First-principles data

tetragonal Ti4MoIr3(100) [I4/mmm, #139], 10.9 Å film by PBEsol → density of states within about 0.2 eV of the Fermi level 0.642 states/eV per atom
corundum-type divanadium trioxide, P substituting for O, 1 in 24 by PBEsol (remark: doubtful: the cell isn't fully relaxed) → density of states within about 0.4 eV of the Fermi level 0.578 states/eV per atom, spin polarisation near the Fermi level 26.11 %, net spin moment of the cell 16.34 μB, largest spin moment on one atom 0.990 μB
tetragonal TiTa3 [P4/mmm, #123], neutral Ta monovacancy (next to 8 Ta), 32-atom cell, Ti-rich by PET-OMAD-S (machine-learned potential) → defect formation energy 2.95 eV
BeZnCd2SeTe3 [Cm] by HISS → calculated band gap 2.07 eV
tetragonal CoNi2Zn(100) [I4/mmm, #139], 7.1 Å film by SOGGA (remark: doubtful) → spin polarisation near the Fermi level -77.84 %
orthorhombic Ta3MoAsP3 [Amm2, #38] by HSE06 → density of states within about 0.4 eV of the Fermi level 0.273 states/eV per atom, shear modulus (Hill average) 136.2 GPa, Young's modulus (Hill average) 337.7 GPa, Poisson's ratio (Hill average) 0.240
NiCuSn6 [R-3] by PBEsol → bulk modulus 70 GPa
tetragonal Zr4N3 [I4/mmm, #139], neutral N self-interstitial, 35-atom cell, N-rich by LDA (remark: doubtful: it includes the strain energy of another functional's geometry) → defect formation energy -4.71 eV
Ga3Al2P4Sb [R3m] by HSE06 → calculated band gap 0.65 eV
rhombohedral LaYGeSe(11-20) [R3m, #160], 8.4 Å film by HSE12s (remark: doubtful: it includes the strain energy of another functional's geometry) → surface energy 1.14 J/m2
TaReSi [P-62m] by PET-OMat-S (machine-learned potential) → volume 15.0 Å³/atom
orthorhombic La5Pd2Ga [Fmmm, #69], neutral Ga self-interstitial, 32-atom cell by r2SCAN → density of states within about 0.4 eV of the Fermi level 0.954 states/eV per atom
orthorhombic KPdH(100) [Cmcm, #63], 10.9 Å film by LDA → electron affinity 2.74 eV
tetragonal NpOSe [P4/nmm, #129], Sb substituting for Se, 1 in 8 by r2SCAN → net spin moment of the cell 26.98 μB, largest spin moment on one atom 3.027 μB
orthorhombic Hf2ZrCoCu2Al3(110) [Amm2, #38], 5.6 Å film by WC → calculated band gap 0.00 eV
orthorhombic Sc7Rh2Se2(010) [Imm2, #44], 14.0 Å film by PBEsol → calculated band gap 0.00 eV
tetragonal Mg8Bi(110) [I4/mmm, #139], 13.7 Å film by PBEsol → calculated band gap 0.00 eV
HfPdIn [P-62m], (10-10) surface, 13.1 Å film by HSE06 → density of states within about 0.2 eV of the Fermi level 0.449 states/eV per atom
orthorhombic ordered Sc0.2Al0.8N [Immm, #71] by PBEsol → mean electron mass 0.49 m_e
trigonal Y3NiIn2Ga3 [P31m, #157], Cd substituting for Ga, 1 in 9 by HISS → density of states within about 0.4 eV of the Fermi level 0.267 states/eV per atom
perovskite yttrium orthoscandate, Te substituting for Sc, 1 in 8 by HSE06 → net spin moment of the cell 1 μB
zincblende aluminium arsenide, neutral As monovacancy, 54-atom cell by PBEsol (remark: doubtful: the moment doesn't fit the electron count, so bands are partly filled on this k-mesh) → calculated widest gap near the Fermi level 0.616 eV, calculated gap between filled and empty levels 0.000 eV; vs measured: undoped AlAs (F-43m): band gap = 2.16 eV (approximate)
tetragonal Sr8PtBi5 [I-4, #82], neutral Pt self-interstitial, 28-atom cell by HLE17 → density of states within about 0.4 eV of the Fermi level 0.260 states/eV per atom
tetragonal trimanganese dinitride [P4/mmm, #123] by HSE06 → largest spin moment on one atom 3.836 μB; vs measured: Mn3N2 (I4/mmm): ordered moment = 3.4 μB (for Mn, 11 K, neutron powder diffraction)